Hg2SeTe (P3m1), (11-20) surface, 9.1 Å film / HSEsol / calculated band gap: 1.29 eV
Ca$_{3}$Sr (Pm$\bar{3}$m), neutral missing Sr atom (v$_{Sr}$), supercell size: 32 atoms, chemical potential limit: Sr-rich / SevenNet-0 (machine-learned potential) / formation energy: 0.53 eV
Co$_{4}$Ru (001) (C2/m), film thickness 10.5 Å / r²SCAN (remark: doubtful) / work function: 4.38 eV
rucklidgeite (Bi$_{2}$PbTe$_{4}$) (R$\bar{3}$m), neutral antisite Pb on the Te sublattice (Pb$_{Te}$) (3-fold site), 28-atom cell, chemical potentials of the pure elements / r²SCAN+rVV10 (remark: doubtful: it includes the strain energy of another functional's geometry) / formation energy: 1.40 eV
zinc-blende GaP (110) (F$\bar{4}$3m), film thickness 7.8 Å / HSE06@PBE / calculated smallest direct gap: 2.566 eV; vs measured: bulk GaP (F-43m): smallest direct gap 2.78 eV (298 K, at zone centre)
Cs$_{2}$O (001) (Pnnm), film thickness 10.5 Å / r²SCAN+D3(BJ)-ATM / calculated band gap: 0.67 eV; vs measured: Cs2O (R-3m): band gap 2.0 eV (n-type)
Nb$_{2}$O$_{6}$PbSr (I$\bar{4}$2m) / GGA-PBE / formation energy: -2.40 eV/atom
trirutile-type MgO$_{6}$Ta$_{2}$ (001), film thickness 13.8 Å / GGA-PBE / electron affinity: 4.61 eV
IrSi$_{2}$Ti (100) (Pmn2$_{1}$), film thickness 3.9 Å / r²SCAN (remark: doubtful: it includes the strain energy of another functional's geometry) / surface energy: 1.57 J/m2
omega-phase Zr / PET-OMAD-S (machine-learned potential) / volume: 22.3 Å³/atom; vs measured: Zr (Im-3m): volume 23.72 Å³/atom (diffraction)
CMo$_{2}$NTi$_{2}$ (100) (I$\bar{4}$m2), film thickness 4.2 Å / PET-OMat-S (machine-learned potential) / surface energy: 1.81 J/m2
Al$_{3}$Hf$_{3}$Nb$_{2}$ (P6$_{3}$/mcm) / TPSS / density of states within about 0.4 eV of the Fermi level: 0.707 states/eV per atom
MgO$_{3}$Zn$_{2}$ (Imm2), Mn on the Zn site (Mn$_{Zn}$), 25% Mn-doped / HSE / calculated widest gap near the Fermi level: 2.019 eV / calculated gap between filled and empty levels: 2.019 eV / net spin moment of the cell: 5 μB / largest spin moment on one atom: 4.016 μB; vs measured: MgO3Zn2 (alloy, P63mc): band gap 3.99 eV (film, optical transmission)
As$_{2}$GaIn$_{3}$P$_{2}$ (Pm) / r²SCAN / bulk modulus: 65 GPa
NbS$_{2}$Te$_{2}$Zr (P2/m), free-standing 2D crystal, 1L nanosheet / r²SCAN+rVV10 (remark: doubtful: the k-mesh, or the interpolation on it, may be too coarse) / density of states within about 0.2 eV of the Fermi level: 0.598 states/eV per atom
CN$_{3}$Nb$_{4}$ (P$\bar{3}$m1), neutral missing N atom (v$_{N}$) (site 2 of 2), cell size N$_{atoms}$ = 32 / GGA-PBEsol / mean outward shift of the defect site's first shell of neighbours: 0.004 Å / largest shift of a host atom: 0.052 Å